Q: What does r²SCAN+D3(BJ) give for ordered In0.5Ga0.5O in P6_3/mmc, hexagonal?
A: The volume is 12.5 Å³ per atom.

Task: estimate the DFT-PBE result for Cu1 F4 Sc1 in R-3m, rhombohedral (remark: doubtful).
Answer: hole mass (harmonic mean over directions) 6.441 m_e

Task: estimate the RPBE result for a 2D sheet of Ge1 Sb2 Se2 Te2 (strained -1.5% along both in-plane axes).
Answer: hole mass (harmonic mean over directions) 0.351 m_e

Task: estimate the PBE+U result for Al2VO5 in I41/amd.
Answer: largest spin moment on one atom 1.000 μB

Q: What does PET-OMat-S (machine-learned potential) give for Ni5 Pt1 in Pmmm, orthorhombic (uniaxial [001] strain of -3%, laterally clamped)?
A: The energy relative to the unstrained cell is 12.31 meV/atom and the uniaxial stress, positive in tension is -11.85 GPa.

Task: estimate the HSE06@PBE result for Mo1 S1 Se1 in P-3m1, trigonal (biaxially strained by -4.5% in the (0001) plane).
Answer: theoretical band gap 1.19 eV
In experiments on Mo1 S1 Se1 (Janus 1H monolayer, P3m1), the optical gap is 1.75 eV (monolayer, 77 K, photoluminescence).

Q: What does DFT (r2SCAN) give for Co2 Ni3 Si10 in Immm, orthorhombic (uniaxial [100] strain of +3%, laterally clamped) (remark: doubtful: the average over energy may be far from the value at the Fermi level itself, and can even change the other way)?
A: The density of states within about 0.4 eV of the Fermi level is 0.160 states/eV per atom.

Task: estimate the PBE0@PBE result for lutetium fluoride (LuF3) in P-3m1, trigonal.
Answer: theoretical smallest direct gap 11.05 eV

Q: What does r²SCAN+rVV10 give for a 2D sheet of ordered GeSe0.5Te0.5 (ε_yy = +2%, other strain components zero, y in-plane and ⊥ shortest lattice vector) (remark: doubtful: two programs disagree under rev-vdW-DF2)?
A: The longest distance from Te to its first shell of neighbours is 3.505 Å.

Q: What does DFT-PBE give for Co1 Fe2 Ni1 in Cmcm, orthorhombic?
A: The magnetic moment is 1.91 μB per atom.

Q: What does PBEsol+D3(BJ) give for Pb2In2O5 in Ima2?
A: The formation energy is -1.36 eV per atom.

Task: estimate the r²SCAN+D4 result for InCu3O2 in Cmme.
Answer: density of states within about 0.4 eV of the Fermi level 0.212 states/eV per atom

Q: What does PBE+D3(BJ) give for NbWSe4 in P-6m2 (-3.6% biaxial strain in the (0001) plane, other dimensions held) (remark: without LO-TO splitting)?
A: The highest zone-center phonon is 334 cm⁻¹.

Task: estimate the PBE+D3(BJ) result for ordered W0.5Mo0.5SeTe in Imm2, orthorhombic (uniaxial strain ε = +2% along [001]).
Answer: electron effective mass 0.54 electron masses

Task: estimate the DFT-PBEsol result for trigonal dititanium carbide in R-3m, rhombohedral (biaxially strained by -1.5% in the (10-10) plane).
Answer: lattice constant a 3.063 Å, lattice constant c 14.08 Å, density 4.748 g/cm³, mean distance to the nearest neighbour 2.085 Å, shortest distance from Ti to its first shell of neighbours 2.085 Å and longest distance from Ti to its first shell of neighbours 2.104 Å

Q: What does DFT-PBEsol give for lanthanum copper oxyselenide (LaCuOSe) in P4/nmm, tetragonal (biaxially strained by +2% in the (001) plane) (remark: without LO-TO splitting)?
A: The highest zone-center phonon is 420 cm⁻¹.

Task: estimate the rVV10 result for β-MgCl2 in P-3m1.
Answer: density 2.360 g/cm³, mean distance to the nearest neighbour 2.522 Å, lattice constant a 3.657 Å, lattice constant c 5.786 Å and mean distance from the Mg site to its 6 nearest neighbours 2.522 Å
Experiment gives it a = 3.641, c = 5.927 Å (diffraction). Experiment gives MgCl2 (R-3m) a density of 2.3 g/cm³ (298 K).

Q: What does DFT (LDA) give for Li1 Rh1 in P-6m2, hexagonal ((0001) biaxial strain, ε_∥ = -3%, ε_⊥ = 0)?
A: The theoretical band gap is 0.00 eV.
In experiments on unstrained Li1 Rh1 (P-6m2), the band gap is 0 eV (a metal, no gap).

Task: estimate the SevenNet-0 (machine-learned potential) result for Co4 In1 P1 in P-6m2, hexagonal (remark: without LO-TO splitting).
Answer: highest zone-center phonon 304 cm⁻¹

Q: What does DFT-PBEsol give for Be3 Cd1 F8 in C2/m, monoclinic?
A: The electron effective mass is 0.61 electron masses.

Task: estimate the r²SCAN+rVV10 result for a 2D sheet of S1 Se1 Sn1 (remark: doubtful: it includes the strain energy of another functional's geometry).
Answer: formation energy -0.42 eV per atom

Q: What does revPBE give for a 2D sheet of tungsten diselenide (WSe2) (remark: without LO-TO splitting)?
A: The highest zone-center phonon is 297 cm⁻¹.

Task: estimate the MACE-MPA-0 (machine-learned potential) result for ordered Sr0.5Ca0.5Ti0.5Zr0.5O3 in F-43m, cubic.
Answer: formation energy -3.27 eV per atom

Q: What does rigid-ion Morse (force field) give for cubic strontium titanate in Pm-3m, cubic (uniaxial strain ε = +1.6% along [111])?
A: The energy relative to the unstrained cell is 2.860 meV/atom and the uniaxial stress, positive in tension is 4.729 GPa.

Q: What does PET-MAD-S 1.6 (machine-learned potential) give for lithium tetrafluoroborate (LiBF4) in P-43m, cubic?
A: The formation energy is -3.14 eV per atom.
Experimentally, LiBF4 (P3121) has a formation enthalpy of -3.1756 eV/atom (298 K).

Task: estimate the SevenNet-0+D3(BJ) (machine-learned potential) result for HfZrTi2O8 in C2/m (+1% biaxial strain in the (100) plane).
Answer: volume 11.8 Å³ per atom

Q: What does DFT-PBE give for MgAl2S4 in Fd-3m (+1% biaxial strain in the (001) plane)?
A: The theoretical smallest direct gap is 2.475 eV.
In experiments on unstrained MgAl2S4 (Pnma), the band gap is 4.33 eV (single crystal, 13 K, optical absorption).

Q: What does PBE+D3(BJ) give for ordered Ta0.5Nb0.5S0.5Se1.5 in P3m1, trigonal (biaxially strained by +1.5% in the (0001) plane) (remark: doubtful)?
A: The density of states within about 0.4 eV of the Fermi level is 0.688 states/eV per atom.

Task: estimate the DFT-PBEsol result for Al3 As1 P2 in P3m1, trigonal.
Answer: static dielectric constant 10.9

Task: estimate the DFT (r2SCAN) result for ordered RuCl1.5I1.5 in Amm2, orthorhombic.
Answer: density of states within about 0.2 eV of the Fermi level 0.667 states/eV per atom

Q: What does DFT-PBEsol give for B8 N7 P1 in Fmm2, orthorhombic (remark: doubtful: it includes the strain energy of another functional's geometry)?
A: The formation energy is -0.89 eV per atom.

Task: estimate the HSE06@PBE result for B1 Cl4 Na1 in Cmcm, orthorhombic.
Answer: theoretical smallest direct gap 7.284 eV